Computed values

Pb3Re3O11 [Pn-3]; DFT-r2SCAN; V/N: 13 A^3/atom
In3SnO6 [R3, no. 146]; DFT-r2SCAN; V/N: 13 A^3/atom
Mg4MnO5 [R-3m, no. 166]; r2SCAN+U; V/N: 10 A^3/atom
In6S7 (hexaindium heptasulfide) [P21/m, no. 11]; DFT-r2SCAN; V/N: 23 A^3/atom [expt.: volume = 22.86 Å³/atom (diffraction)]
NbSI2 [P1, no. 1]; r2SCAN+D4; V/N: 32 A^3/atom
Ag3SeS2 [I-4m2, no. 119]; DFT-r2SCAN; V/N: 24 A^3/atom
WZ indium phosphide; r2SCAN+rVV10; V/N: 25 A^3/atom [expt.: InP (F-43m): volume = 25.27 Å³/atom (diffraction)]
Rb2Mn3Te4 [Ibam, no. 72]; r2SCAN+rVV10; V/N: 33 A^3/atom
Sc4Se3S [R-3m, no. 166]; r2SCAN+rVV10; V/N: 20 A^3/atom
Rb6PtGe2O2S6 [P21/c]; rev-vdW-DF2; V/N: 27 A^3/atom
Li3MgGeP3 [Cc, no. 9]; r2SCANh; V/N: 18 A^3/atom
ThSbI [Pmmn]; optB86b-vdW; V/N: 40 A^3/atom
MgTe2 [Pnnm]; DFT-r2SCAN; V/N: 31 A^3/atom [expt.: MgTe2 (Pa-3): volume = 28.89 Å³/atom (diffraction)]
CoS2 [Pa-3]; DFT-r2SCAN; V/N: 14 A^3/atom [expt.: volume = 14.16 Å³/atom (295 K, diffraction)]
Ca5Ge3 [I4/mcm, no. 140]; DFT-PBEsol; V/N: 27 A^3/atom [expt.: volume = 27.69 Å³/atom (diffraction)]
TaNb5Sn2 [P42/mcm, no. 132]; DFT-r2SCAN; V/N: 19 A^3/atom
Ca3HgTi4O12 [P42212]; r2SCANh; V/N: 11 A^3/atom
CdZnGa3As3S2 [Cm, no. 8]; HSEsol; V/N: 22 A^3/atom
CsSnCl3 [Pna21]; r2SCAN+rVV10; V/N: 34 A^3/atom [expt.: CsSnCl3 (Pm-3m): volume = 33.35 Å³/atom (diffraction)]
ZnSnTe2 [R3m, no. 160]; DFT-HSE06; V/N: 32 A^3/atom
MgV2Co3Sb3 [Imm2]; DFT-r2SCAN; V/N: 16 A^3/atom
pyrite-type PtP2 [Pa-3]; DFT-HSE06; V/N: 15 A^3/atom [expt.: volume = 15.40 Å³/atom (diffraction)]
Ni2AlSi3 [R3m]; DFT-r2SCAN; V/N: 13 A^3/atom
BaAg4Zn [P-6m2]; DFT-r2SCAN; V/N: 22 A^3/atom